Simulation summary

- Ca8P2SbAsI4 in P-1, triclinic: GGA-PBE (remark: doubtful) electron effective mass m* 0.49 m0
- SnBi, thin film exposing the (100) face, about 9 Å thick, with Pb for the outermost Sn: r²SCAN work function φ 4.00 eV
- BiInTe3 in C2/m, monoclinic: SevenNet-0+D3(BJ) (machine-learned potential) cell volume per atom 31.8 Å^3/atom
- NaCl, S substituting for Cl (SCl), 1 in 16: r²SCAN unit-cell edge length a 5.599 Å, mean dopant–neighbour distance over the 6 closest atoms 2.837 Å, per-atom volume change ΔV/V_0 0.726 %
- brucite MgH2O2, two-dimensional crystal, 5 layers: r²SCAN+D4 conduction band minimum below the vacuum level 0.60 eV
- HfSiSn2O8 in Immm, orthorhombic: SevenNet-0 (machine-learned potential) isotropic aggregate V_S 3.558 km s⁻¹, Debye temperature from elastic wave velocities 525.0 K
- GeSe2 in P-3m1, trigonal: MACE-MPA-0 (machine-learned potential) (remark: doubtful: it includes the strain energy of another functional's geometry) formation energy per atom -0.14 eV atom⁻¹; vs expt.: GeSe2 (phase not stated): formation enthalpy -90 kJ/mol (298 K)
- CoNiSi4 in P4/mmm, tetragonal: GGA-PBE unit-cell edge length a 3.801 Å, c-axis lattice parameter 5.390 Å, D_calc 4.904 g/cc, average nearest-neighbor distance ⟨d_NN⟩ 2.321 Å, smallest interatomic separation 2.316 Å
- 2H epsilon-GaSe: HSE06@PBE computed largest energy gap near the Fermi level 1.498 eV, computed ε(lowest unoccupied) − ε(highest occupied) 1.498 eV; vs expt.: band gap 2.12 eV (layered hexagonal, 77 K)
- BiVP2Br2 in Pm, monoclinic: r²SCAN magnetic moment per atom 0.06 μB per atom
- InN in F-43m, cubic: PBEsol+D3(BJ) arithmetic mean of the Voigt and Reuss shear moduli 51.73 GPa, VRH Young's modulus 138.6 GPa, C11 179.7 GPa, C12 126.1 GPa, C44 80.16 GPa, Voigt-Reuss-Hill Poisson ratio ν_VRH 0.340
- 3C-SiC in F-43m, (110) surface, 7.7 Å film, hydrogen-capped: GGA-PBE conduction band minimum below the vacuum level 2.84 eV
- pyrite-type PtAs2, Co substituting for Pt (CoPt), 1 in 8: MACE-MPA-0+D3(BJ) (machine-learned potential) ΔE_sub 1.09 eV
- Sn2Si3GeN8 in Pm: GGA-PBEsol ε_s 11.2
- fcc Sc: r²SCAN+SOC electronic density of states near the Fermi level (within about 0.4 eV) 1.791 states/eV per atom
- RuNi2AgAl4 in P4/mmm, tetragonal, Li substituting for Ag (LiAg), 1 in 4: GGA-PBE (remark: doubtful: it includes the strain energy of another functional's geometry) ΔE_sub -0.50 eV
- PdNiSi2 in Pmc21, orthorhombic: GGA-PBE electronic density of states near the Fermi level (within about 0.2 eV) 0.276 states/eV per atom
- Ga2Al3P4As in Cm: GGA-PBEsol unit-cell edge length a 6.738 Å, unit-cell parameter b 3.890 Å, c-axis lattice parameter 16.04 Å
- (11-20) ScInN2 surface in P3m1, trigonal, 7.1 Å film: GGA-PBEsol surface formation energy 1.54 J m⁻²
- NbWS4 in Pm, monoclinic, two-dimensional crystal, 2 layers: PBE+D3(BJ) work function φ 5.91 eV
- tetragonal PbTiO3 in P4mm, H substituting for O (next to 1 Ti), 8.33% H: GGA-PBEsol unit-cell edge length a 3.924 Å, c-axis lattice parameter 3.972 Å, mean distance between the dopant and the closest atom 2.006 Å, per-atom volume change ΔV/V_0 -2.833 %
- (001) body-centered tetragonal In surface, 8.6 Å film: GGA-PBEsol surface formation energy 0.55 J m⁻²; vs expt.: In (I4/mmm): mean surface energy 0.674 J/m² (high temperature, near melting point)
- MoSSe in P63mc, hexagonal, two-dimensional crystal, 1 layer: PBE+D3(BJ) (remark: doubtful) E_vac − E_VBM 5.97 eV
- Zn4SO3 in P-43m, cubic: GGA-PBE Debye temperature from elastic wave velocities 379.1 K